DFT results

When MnPbSTe in R3m is calculated with MACE-MPA-0 (machine-learned potential) (remark: not the ground state; doubtful: it relaxed to a cell whose proportions differ from the given one's by over 8%), the bulk modulus is 47 GPa. We ran PET-OMat-S+D3(BJ) (machine-learned potential) on In<sub>2</sub>TeSe in R3m and found that its bulk modulus is 25 GPa. We ran PBE+D3(BJ) on Se in P3121 and found that its bulk modulus is 28 GPa. Experimentally, it has a bulk modulus of 9.1 GPa (hexagonal, 298 K). When wurtzite GaP is calculated with GFN1-xTB (tight binding), the bulk modulus is 69 GPa. In the lab, GaP (F-43m) shows a bulk modulus of 88.3 GPa. When MgTa<sub>2</sub>O<sub>6</sub> in P-42<sub>1</sub>m is calculated with SevenNet-0 (machine-learned potential), the bulk modulus is 165 GPa. As measured, MgTa2O6 (P42/mnm) has a bulk modulus of 205.8 GPa (powder, high-pressure synchrotron X-ray diffraction). When Na2ClBr in R-3m is calculated with SevenNet-0 (machine-learned potential), the bulk modulus is 21 GPa. When In2GaTe3 in P-3m1 is calculated with PET-OMAD-S (machine-learned potential), the bulk modulus is 47 GPa. We ran MACE-MPA-0 (machine-learned potential) on Pt<sub>4</sub>FeAl<sub>3</sub> in P3m1 and found that its bulk modulus is 168 GPa. When Y<sub>3</sub>TlZnP<sub>4</sub> in P-43m is calculated with LDA, the bulk modulus is 47 GPa. We ran r²SCAN on bcc Ba and found that its bulk modulus is 8 GPa. When Ba (Im-3m) is measured, the bulk modulus is 10.3 GPa (bcc). When sphalerite (ZnS) is calculated with LDA, the bulk modulus is 87 GPa. In experiments on ZnS (F-43m), the bulk modulus is 76.9 GPa (zincblende, experimental value quoted from literature). When HfZr3N4 in C2/m is calculated with PET-MAD-S 1.6 (machine-learned potential), the bulk modulus is 210 GPa. We ran Stillinger-Weber (force field) on Cd4HgSe5 in Cm and found that its bulk modulus is 53 GPa. We ran PET-OMAD-S (machine-learned potential) on W<sub>3</sub>Ag in P2/m and found that its bulk modulus is 257 GPa. We ran r²SCAN on rock-salt TaC in Fm-3m and found that its bulk modulus is 340 GPa. As measured, TaC (Fm-3m) has a bulk modulus of 330 GPa (298 K, isothermal). When PtCoSi in F-43m is calculated with PBE, the bulk modulus is 201 GPa. When LiF is calculated with LDA, the bulk modulus is 87 GPa. In the lab, it shows a bulk modulus of 67.1 GPa. We ran PET-OMat-S (machine-learned potential) on Ru<sub>2</sub>PtNi in Cmmm and found that its bulk modulus is 253 GPa. When LiBr in P63/mmc is calculated with PBE+D3(BJ), the bulk modulus is 32 GPa. Measurements on LiBr (NaCl structure, Fm-3m) find a bulk modulus of 24.27 GPa (Murnaghan fit to 45 kbar, piston displacement compression). We ran MACE-MPA-0 (machine-learned potential) on Pb<sub>2</sub>SnNbO<sub>6</sub> in P4/mmm and found that its bulk modulus is 133 GPa. When rock-salt HfN in Fm-3m is calculated with MACE-MPA-0 (machine-learned potential), the bulk modulus is 283 GPa. Measurements on it find a bulk modulus of 260 GPa. When In<sub>2</sub>AlP<sub>2</sub>As in P3m1 (with the lattice vectors of In<sub>2</sub>GaP<sub>2</sub>As) is calculated with PBEsol, the bulk modulus is 68 GPa. We ran MACE-MPA-0 (machine-learned potential) on Rh<sub>2</sub>Co<sub>4</sub>CuAl<sub>7</sub> in Amm2 and found that its bulk modulus is 183 GPa. We ran MACE-MPA-0 (machine-learned potential) on MnFeOS in Pm and found that its bulk modulus is 81 GPa. When HfO6RuSr2 in #12 is calculated with MACE-MPA-0 (machine-learned potential), the bulk modulus is 157 GPa. We ran PBE on Cd<sub>2</sub>SSe in P3m1 and found that its bulk modulus is 49 GPa. When HfNbO4 in #115 is calculated with PET-OMat-S (machine-learned potential), the bulk modulus is 160 GPa. When Ba2SnZrO6 in P4/mmm is calculated with MACE-MPA-0 (machine-learned potential), the bulk modulus is 141 GPa. When InSe in I4/mcm is calculated with PBEsol, the bulk modulus is 29 GPa. In experiments on InSe (γ, R3m), the bulk modulus is 24 GPa (single crystal, single-crystal XRD). We ran MACE-MPA-0 (machine-learned potential) on Ga<sub>3</sub>SbAs<sub>2</sub> in P3m1 and found that its bulk modulus is 52 GPa. When Pt<sub>2</sub>Ni<sub>2</sub>GeSi<sub>3</sub> in Pm is calculated with PET-OMat-S (machine-learned potential), the bulk modulus is 157 GPa. When hexagonal diamond Si is calculated with PBE, the bulk modulus is 88 GPa. As measured, Si (Fd-3m) has a bulk modulus of 98 GPa (isothermal).